DFT results

crystal  symmetry  system  functional  calculated minimum direct band gap [eV]  expt.
(001) cubic Na₃SbS₄ surface  -  7.1-Å-thick slab  DFT-LDA  2.134  -
MoWS₂Se₂  Pm  sheet, 1-layer  rev-vdW-DF2  1.631  MoWS2Se2 (alloy, P63/mmc): optical gap 1.74 eV (nanostructure, UV-Vis absorbance)
MoW₂S₅Se  Cm  -  GLLB-SC  2.033  -
thortveitite-type Mg2As2O7  C2/m  -  AM05  3.007  -
NaLaO2  R-3m  (11-20) surface, 7.2 Å film  DFT (PBE)  2.469  -
(112̄0) PbGeCSi surface  R3m  3.9-Å-thick slab  DFT (PBE)  0.837  -
Hf2ZrTiN4Br4  Fmm2  sheet, 2 layers  DFT-LDA  1.080  -
(112̄0) In₂AsSb surface  P3m1  4.5-Å-thick slab  DFT-LDA  1.489  InAs0.50Sb0.50 (alloy, zinc blende, F-43m): band gap 0.11 eV (film, 5 K, magneto-infrared transmission)
Rb4HCl3  P4/mmm  (110) surface, 16.2 Å film  PBE0@PBE  4.710  -
NaSi2N3  Cmc21  -  revTPSS  4.397  -
TiO₂  -  (001) film, approximately 14 Å thick  HSE06 hybrid DFT  4.233  -
GaSb  -  (10-10) film, approximately 8 Å thick  PBE0@PBE  1.897  -
(112̄0) ZnCdO₂ surface  P3m1  6.9-Å-thick slab  PBEsol+D3(BJ)  0.900  -
(112̄0) SnAlSrH surface  P3m1  8.9-Å-thick slab  DFT-LDA  0.576  -
(100) Al₂GaNP₂ surface  I4̄m2  7.3-Å-thick slab  HSE06@PBE  1.658  -
(001) cristobalite-type GeO₂ surface  P4₁2₁2  11.0-Å-thick slab  HSE03  3.440  bulk GeO2 (rutile, P42/mnm): band gap 4.6 eV (single crystal, spectroscopic ellipsometry)
InGa2Se3  Cm  sheet, 1 layer  HSE06@PBE  2.596  -
(111) Si surface  -  hydrogen-terminated film, 9.5 Å thick  revTPSS  1.863  bulk Si (Fd-3m): smallest direct gap 3.4 eV (300 K)
(100) TaLaO₄ surface  I4̄m2  4.0-Å-thick slab  HSE06@PBE  6.112  -
AlAs  -  (110) film, approximately 12 Å thick  HSE06@PBE  2.279  -
Cs2O  R-3m  (11-20) surface, 10.6 Å film  HSE06@PBE  1.845  bulk Cs2O (R-3m): smallest direct gap 2.2 eV (powder, 4.2 K, optical absorption)
(112̄0) ZrSiC₂ surface  R3m  9.9-Å-thick slab  DFT (PBE)  0.871  -
PtPdRb₄C₄  C2/m  -  HSE06@PBE  2.212  -
(100) PbCaB₄C₄ surface  I422  5.4-Å-thick slab  GLLB-SC  1.673  -
3R-MoS2  R3m  -  PBE+D3(BJ)  1.751  -
AlAgSeTe  Cc  -  HSE06@PBE  1.913  -
CdGeSe₂  R3m  -  HSE06@PBE  0.839  -
LiNO₂  Imm2  -  HSE06@PBE  4.272  -
(0001) GaInO₃ surface  R3̄  18.8-Å-thick slab  PBE0@PBE  4.027  bulk GaInO3 (β-Ga2O3 type, C2/m): band gap 3.3 eV (approximate)
PbSnTe2  -  (110) film, about 10 Å thick ({100} on the underlying cubic axes)  HSE06@PBE  0.495  -
MgCdTe2  R3m  (11-20) surface, 11.4 Å film  DFT (PBEsol)  1.764  -
GaAl2P3  P3m1  (11-20) surface, 5.8 Å film  GLLB-SC  1.493  -